{"compound": "Sr2RuTaO6", "space_group": "Fm-3m", "method": "r2SCAN", "magnetisation μ0M [T]": 0.092, "spin polarization at the Fermi level [%]": -100}
{"compound": "Sr2FePtO6", "space_group": "C2/m", "method": "r2SCAN+U", "magnetisation μ0M [T]": 0.094, "spin polarization at the Fermi level [%]": -72}
{"compound": "ZrMg4Sc", "space_group": "Pmmm, #47", "method": "r2SCAN", "magnetisation μ0M [T]": 0.087, "spin polarization at the Fermi level [%]": 9}
{"compound": "NiCa8N2", "space_group": "C2/m, #12", "method": "r2SCAN", "magnetisation μ0M [T]": 0.021, "spin polarization at the Fermi level [%]": 6}
{"compound": "Ni14MgY3", "space_group": "R3m, #160", "method": "r2SCAN", "magnetisation μ0M [T]": 0.20, "spin polarization at the Fermi level [%]": -44}
{"compound": "Cu2PtY8", "space_group": "C2/m, #12", "method": "r2SCAN", "magnetisation μ0M [T]": 0.025, "spin polarization at the Fermi level [%]": -4}
{"compound": "Pt2NiMg", "space_group": "Cmmm, #65", "method": "r2SCAN", "magnetisation μ0M [T]": 0.23, "spin polarization at the Fermi level [%]": -44}
{"compound": "Mn5V4Si", "space_group": "P4/mmm, #123", "method": "r2SCAN", "magnetisation μ0M [T]": 0.37, "spin polarization at the Fermi level [%]": 41}
{"compound": "Cs3PbNp3S8", "space_group": "R-3m", "method": "r2SCAN+rVV10", "magnetisation μ0M [T]": 0.25, "spin polarization at the Fermi level [%]": 100}
{"compound": "PtFe3", "space_group": "Fm-3m, #225", "experiment": "Fe0.75Pt0.25 (Pm-3m): saturation moment per atom 2.15 μB", "method": "r2SCAN", "magnetisation μ0M [T]": 2.11, "spin polarization at the Fermi level [%]": -54}
{"compound": "CoFe3Sc2", "space_group": "P63/mmc, #194", "method": "r2SCAN", "magnetisation μ0M [T]": 0.92, "spin polarization at the Fermi level [%]": -7}
{"compound": "Fe3Pd12Ag", "space_group": "P4/mmm", "method": "r2SCAN", "magnetisation μ0M [T]": 0.70, "spin polarization at the Fermi level [%]": -48}
{"compound": "MnNi2Se6", "space_group": "C2/m, #12", "method": "r2SCAN+rVV10", "magnetisation μ0M [T]": 0.21, "spin polarization at the Fermi level [%]": 55}
{"compound": "monoclinic Cr3Se4", "method": "r2SCAN", "magnetisation μ0M [T]": 0.83, "spin polarization at the Fermi level [%]": 100}
{"compound": "UK2Br6", "space_group": "P-31m, #162", "method": "r2SCAN+rVV10", "magnetisation μ0M [T]": 0.067}
{"compound": "PuCl2", "space_group": "P-3m1, #164", "method": "r2SCAN+rVV10", "magnetisation μ0M [T]": 0.89, "spin polarization at the Fermi level [%]": 100}